1. Al5PAs3Sb (R3m): revPBE calculated largest energy gap near the Fermi level 0.435 eV, calculated HOMO-LUMO energy gap ΔEHL 0.435 eV
2. WTe2, sheet: PBE ionization potential (IP) 4.68 eV
3. RuCuAl4 (I422), (100) surface plane, 12.0 Å thick film: LDA (remark: doubtful: it includes the strain energy of another functional's geometry) surface energy σ 1.84 J/m^2
4. yttrium zirconate pyrochlore, neutral V_Zr defect, 44-atom supercell: r²SCAN+D3(BJ)-ATM total magnetization of the cell 4 μ_B, max. atomic spin moment ms 0.664 μ_B
5. CsHg2 (Fd-3m), neutral Hg interstitial, 24-atom cell, Hg-rich: revTPSS (remark: doubtful: it includes the strain energy of another functional's geometry) E_form -0.70 eV
6. Ti4PdPt3Sn3Si (R3m): rVV10 (remark: doubtful: it includes the strain energy of another functional's geometry) ΔE_mix vs. P-43m Ti4PdPt3Sn4 and P-43m Ti4PdPt3Si4 14.26 meV/atom
7. Cu (Fm-3m), (111) surface, 10.3 Å film: PBEsol work function φ 5.01 eV [expt.: work function = 4.94 eV (fcc, (111) face, photoemission spectral width with He I)]
8. NaBaP (P-62m), (10-10) surface plane, 20.4 Å thick film: PBEsol electron affinity χ 1.77 eV
9. Si2CGe (P63mc), (11-20) surface plane, 3.4 Å thick film: PET-OMat-S (machine-learned potential) surface energy σ 0.38 J/m^2
10. Ge3Si3N8 (Cc), In substituting for Ge (site 3 of 3), 1 in 6: PBEsol (remark: doubtful) total magnetization of the cell 0.000 μ_B, max. atomic spin moment ms 0.000 μ_B
11. Rh3Co2Ru7 (P-62m): PBE (remark: doubtful: it includes the strain energy of another functional's geometry) ΔE_mix vs. P-6m2 RhCo3 and P-6m2 RhRu3 56.17 meV/atom
12. CuSnP2 (I-42d): PBE formation energy from the elements -0.03 eV atom⁻¹